Simulation summary

LuIn₃ (Pm3̄m, cubic), (001) biaxial strain, ε = -3.6% / PBE+D3 / cell volume per atom: 22.8 Å³/atom [measured: unstrained LuIn3 (Pm-3m): volume 23.59 Å³/atom (diffraction)]
L10 PdPt / PBEsol / length of lattice vector a: 2.754 Å / c-axis lattice parameter: 3.884 Å / crystallographic density D_x: 17.00 g/cm^3 / ⟨d_NN⟩: 2.750 Å
Ga₄B₃P₇ (Cm, monoclinic) / HSE06@PBE / computed electronic band gap: 1.39 eV
MnRhNiGe (F4̄3m, cubic) / PBEsol / formation enthalpy: -0.26 eV per atom
tetragonal HfO₂ / MS2 / computed lowest direct bandgap: 4.894 eV [measured: HfO2 (phase not stated): smallest direct gap 5.9 eV]
BaCaTi₂O₆ (P4mm, tetragonal), ε_[110] = -1%, uniaxial / PBE (remark: doubtful) / electron effective mass: 0.73 m₀
RuNi₃Si₄ (Pm, monoclinic) / MACE-MPA-0 (machine-learned potential) (remark: without LO-TO splitting) / top zone-centre optical mode: 384 1/cm
SbTaO₄ (Cmmm, orthorhombic) / PBEsol (remark: without LO-TO splitting) / top zone-centre optical mode: 719 1/cm
LiCr₂InF₈ (I422, tetragonal), FM ordering / PBE0 / total magnetic moment per atom: 0.67 μ_B/atom
perovskite BaZrS₃, (100) biaxial strain, ε = +3% / r2SCAN (remark: doubtful) / total (electronic + ionic) dielectric constant: 40.0 [measured: unstrained BaZrS3 (distorted perovskite (GdFeO3 type), Pnma): static permittivity 80 (single crystal, impedance spectroscopy)]
ScRuFe₂O₆ (R3, rhombohedral) / PET-OMat-S (machine-learned potential) / cell volume per atom: 11.0 Å³/atom
In₂Al₂P₃As (Pm, monoclinic) / PBE / hole effective mass (harmonic mean over directions): 0.220 m₀